crystal  space group  case  method  remark  result  experimental value
Sn6SiO8  F-43m  at 2.5 GPa  HSE  -  calculated band gap 1.93 eV  -
Zn2GeSiN4  I-4  -  PET-MAD-S 1.6 (machine-learned potential)  -  volume 10.8 Å³/atom  -
Li2CdBr4  P-42m, no. 111  -  TASK  -  calculated smallest direct gap 5.052 eV  -
GaCl2I  C2/m, no. 12  -  HSE06+D3  -  lattice constant a 12.13 Å; lattice constant b 7.930 Å; lattice constant c 7.500 Å; density 2.991 g/cm³; mean distance to the nearest neighbour 2.257 Å; β of the conventional cell 124.6 °  -
CaZn4Se4Te  Imm2, no. 44  -  HSE  -  calculated smallest direct gap 2.036 eV  -
Ca2VO3  Immm  +0.8% uniaxial strain along [010]  HISS  -  volume 12.4 Å³/atom  -
SrC2  C2/m  -  GGA-PBEsol  -  volume 18.7 Å³/atom  SrC2 (I4/mmm): volume = 19.09 Å³/atom (diffraction)
MgHfSiO5  Cc, no. 9  pressurized to 8 GPa  HSE  -  calculated smallest direct gap 6.308 eV  -
W3As4  I4/mmm, no. 139  -  HSE  -  energy of formation 0.18 eV/atom  -
ZrPt2S2Se4  P3m1, no. 156  -  HSE06+D3(BJ)  -  volume 20.0 Å³/atom  -
LaYV2O8  I-4m2, no. 119  pressurized to 12 GPa  vdW-DF-cx  -  volume 13.1 Å³/atom  -
TlCd2BO3BrCl  R3, no. 146  -  Hartree-Fock  -  elastic constant C33 24.79 GPa; elastic constant C44 4.37 GPa; Poisson's ratio (Hill average) 0.329; longitudinal speed of sound in a polycrystal 3.092 km/s; transverse speed of sound in a polycrystal 1.561 km/s; elastic Debye temperature 170.6 K  -
Sn6SeTe5  C2/m, no. 12  -  HSE  -  volume 32.0 Å³/atom  -
GePtS2Se2  Imm2, no. 44  -  optB88-vdW  -  calculated band gap 0.35 eV  -
CsSnSb  R3m, no. 160  -  PET-OMat-S+D3(BJ) (machine-learned potential)  -  lowest optical phonon at the zone centre (negative if imaginary) 50.88 cm⁻¹  -
Ba2PtZnN  P4/mmm, no. 123  -  DFT-LDA  without LO-TO splitting  top optical phonon 869 cm-1  -
Mg2GeSe4  Fd-3m, no. 227  pressurized to 3 GPa  r²SCAN  -  lowest optical phonon at the zone centre (negative if imaginary) 63.90 cm⁻¹  -
Nb2WAlC2  P6_3mc, no. 186  -  GGA-PBEsol  -  energy of formation -0.45 eV/atom  -
GaSiTe3  C2/m, no. 12  -  r²SCAN+rVV10  -  energy of formation -0.18 eV/atom  -
Mg3ZnSe2Te2  Amm2, no. 38  -  r²SCAN  -  lowest optical phonon at the zone centre (negative if imaginary) 43.38 cm⁻¹  -
Cu3Sn2S2  R-3m  -  DFT-LDA  -  volume 16.5 Å³/atom  -
GeSi7  R3  on the lattice of SnSi7  GGA-PBEsol  -  density of states within about 0.2 eV of the Fermi level 0.147 states/eV per atom  -
Bi2TeO6  Ccce, no. 68  with the lattice vectors of Bi2SeO6  HSE  -  calculated smallest direct gap 2.513 eV  -
Cd2SeTe  R3m  -  GGA-PBEsol  -  energy of formation -0.44 eV/atom  -
SrAl4O7  C2/c  +1% uniaxial strain along [010]  r²SCAN  -  static permittivity 7.3  -
Eu3Sn2Se2Te3  R3m, no. 160  -  MACE-MPA-0 (machine-learned potential)  -  lowest optical phonon at the zone centre (negative if imaginary) 24.80 cm⁻¹  -
SnSiGe4N8  Pm, no. 6  -  r²SCAN  doubtful  hole mass (harmonic mean over directions) 4.524 m_e  -
AlGaSnI6  R3, no. 146  under uniaxial strain of +0.5% in the [1-100] direction  PET-OMat-S+D3(BJ) (machine-learned potential)  -  volume 39.7 Å³/atom  -
Nb4B2SnAs  P-6m2  -  HISS  -  density of states within about 0.2 eV of the Fermi level 0.298 states/eV per atom  -
W3Ge  P4/mmm, no. 123  -  r²SCAN  -  energy of formation 0.38 eV/atom  -
Na2SiS3  Cmc2_1, no. 36  -  GGA-PBEsol  -  hole mass (harmonic mean over directions) 1.244 m_e; shear modulus (Hill average) 11.61 GPa; Young's modulus (Hill average) 30.88 GPa; Poisson's ratio (Hill average) 0.330; longitudinal speed of sound in a polycrystal 4.794 km/s  -
SiTe  Cmc21  -  LAK  doubtful: it includes the strain energy of another functional's geometry  energy of formation 0.04 eV/atom  -